compound	space group	system	theory	result	experiment
CdMn4Se4Te	Cm, no. 8	constrained to the CdZn4Se4Te lattice	DFT-PBEsol	average DOS within approximately ±0.2 eV of the Fermi level 0.486 states/eV per atom; spin polarization around the Fermi energy -45.21 %; largest single-site spin moment (m_max) 4.200 μB	-
Ag5Zn	P-6m2	-	LAK	volume 18.7 Å3/atom	-
YScIn2N4	P4/mmm	+3.6% biaxial strain in the (001) plane	DFT (LDA)	volume 13.2 Å3/atom	-
Mg3Hg3Se4Te2	P3m1	-	DFT-PBEsol	bulk modulus B_0 44 GPa	-
layered lithium chromium oxide	-	-	vdW-DF-cx	volume 8.8 Å3/atom	volume 8.76 Å³/atom (diffraction)
LiMgGaO3	Imm2	-	MACE-MPA-0+D3(BJ) (machine-learned potential)	wavenumber of the lowest-lying optical phonon at the Brillouin zone centre (negative if imaginary) 214.3 cm-1	-
PbGe2Si5	Pmm2, no. 25	-	DFT-r2SCAN	volume 22.8 Å3/atom	-
WMo2Cr	P4mm, no. 99	-	SCAN+rVV10	average DOS within approximately ±0.4 eV of the Fermi level 0.554 states/eV per atom	-